Calculated properties

[PBE] CuAu-I ordered InGaAs2 (P-4m2, No. 115), biaxial ε∥ = +0.75%, (001) plane: E_strained − E_unstrained = 0.706 meV per atom, mean biaxial stress (tension positive) = 0.609 GPa
[PBEsol] W2MoS5Se, two-dimensional structure, +1% uniaxial strain along the shortest lattice vector, other dimensions fixed: average nearest-neighbor distance ⟨dNN⟩ = 2.409 angstrom, distance between the outermost atomic planes = 3.275 angstrom, minimum distance from S to its nearest neighbors = 2.393 angstrom, longest S bond length in the first coordination shell = 2.407 angstrom
[r2SCAN] Ge3Si (P-4m2, No. 115), biaxial ε∥ = -1%, (100) plane: lowest optical phonon frequency at Γ (imaginary shown as negative) = 93.14 cm-1
[MACE-MPA-0+D3(BJ) (machine-learned potential)] cubic Ag2O (Pn-3m, No. 224), biaxial ε∥ = +0.8%, (001) plane: volume per atom = 18.1 Å³/atom [expt.: unstrained Ag2O (Pn-3m): volume = 17.50 Å³/atom (diffraction)]
[PBEsol] δ-MoN (P6_3mc, No. 186), uniaxial ε_[0001] = +3%, ε⊥ = 0: near-Fermi-level density of states (DOS, window half-width ≈ 0.4 eV) = 0.438 states/eV per atom, E_strained − E_unstrained = 20.65 meV per atom, uniaxial tensile stress (negative in compression) = 21.56 GPa
[GFN1-xTB (tight binding)] SnSi2 (I-4m2, No. 119), biaxial ε∥ = +0.8%, (110) plane (remark: without LO-TO splitting): ω_max(Γ) = 436 cm-1
[LDA] SnGe2O6 (C2, No. 5) (remark: doubtful: it relaxed to a cell whose proportions differ from the given one's by over 8%): electron effective mass m* = 0.34 mₑ
[PBEsol] ZrCo6Ge3Si3 (P-6m2, No. 187): heat of formation = -0.51 eV atom⁻¹
[PBE] Sr3VMoO7 (I4mm): heat of formation = -2.63 eV atom⁻¹
[PBEsol] LiMgPdSn (F-43m, No. 216) (remark: without LO-TO splitting): ω_max(Γ) = 350 cm-1
[non-SCC DFTB (tight binding)] low quartz (SiO2), biaxially strained by +3.6% in the (0001) plane, cell otherwise fixed: E_strained − E_unstrained = 7.130 meV per atom, mean biaxial stress (tension positive) = 2.729 GPa
[PBE] Ta3SnS6 (P6_3/mcm, No. 193), biaxial ε∥ = -3%, (0001) plane: volume per atom = 20.5 Å³/atom